SnNCl (Pmmn)
functional: rev-vdW-DF2
volume: 20 Å³/atom

trigonal W4Rb2O13 (P-3), without spin polarization
functional: DFT-r2SCAN
volume: 15 Å³/atom

hexagonal ErOCl (P6_3mc)
functional: r2SCAN+rVV10
volume: 18 Å³/atom

rhombohedral Th2N2ClF (R3m)
functional: DFT-HSE06
volume: 19 Å³/atom

tetragonal CaLi2GeO4 (I-42m)
functional: DFT-r2SCAN
volume: 11 Å³/atom
measured: volume 10.89 Å³/atom (diffraction)

monoclinic W2O9B2 (Pc)
functional: DFT-r2SCAN
volume: 15 Å³/atom

orthorhombic NbAgK2O4 (Pmm2)
functional: DFT-r2SCAN
volume: 16 Å³/atom

Sb2O3 (P321)
functional: r2SCAN+rVV10
volume: 22 Å³/atom
measured: Sb2O3 (Fd-3m): volume 17.34 Å³/atom (diffraction)

hexagonal AgCsTe (P6_3/mmc)
functional: DFT-r2SCAN
volume: 38 Å³/atom

monoclinic IrRh4Sc (C2/m)
functional: DFT-r2SCAN
volume: 14 Å³/atom

monoclinic Hg2LuNaO4 (P2/c)
functional: DFT-r2SCAN
volume: 16 Å³/atom

cubic ScY (Fd-3m)
functional: r2SCAN+rVV10
volume: 29 Å³/atom

grattarolaite (Fe3O7P)
functional: r2SCAN+U
volume: 12 Å³/atom
measured: volume 11.54 Å³/atom (diffraction)

Rb6(TeO3)TeF2 (P3m1)
functional: DFT-r2SCAN
volume: 28 Å³/atom

LiF (I41md)
functional: r2SCAN+rVV10
volume: 13 Å³/atom
measured: LiF (Fm-3m): volume 8.17 Å³/atom (diffraction)

NaCu6Se4 (R-3m)
functional: r2SCAN+rVV10
volume: 17 Å³/atom